According to PBE+D3(BJ), S4 Ta1 W1 in P-3m1 has an E_form of -1.06 eV per atom.
At the r²SCAN level, a 2D form of Bi2 Ge1 Te4 (biaxially strained in plane by +1.5%) shows a computed minimum direct energy gap of 0.626 eV.
At the r²SCAN level, wurtzite zinc(II) selenide in P63mc shows a mean atomic volume of 22.6 Å^3/atom. As measured, it has a volume of 22.39 Å³/atom (diffraction).
According to r²SCAN, defect chalcopyrite zinc aluminum selenide (under uniaxial strain of -1% in the [001] direction) (remark: without LO-TO splitting) has a highest optical phonon frequency at Γ of 376 1/cm.
According to GFN1-xTB (tight binding), GaPt7 in Fm-3m (remark: without LO-TO splitting) has a highest optical phonon frequency at Γ of 167 1/cm.
At the GGA-PBE level, Cs2 Mn1 S2 in Ibam (under uniaxial strain of -2% in the [001] direction) shows a magnetization M of 1.00 μ_B/atom.
According to GFN1-xTB (tight binding), a 2D form of S1 Se1 Zr1 has an electron band mass of 1.09 m0.
At the MACE-MPA-0 (machine-learned potential) level, CaGa2Si2O8 in P-3c1 shows a mean atomic volume of 13.8 Å^3/atom.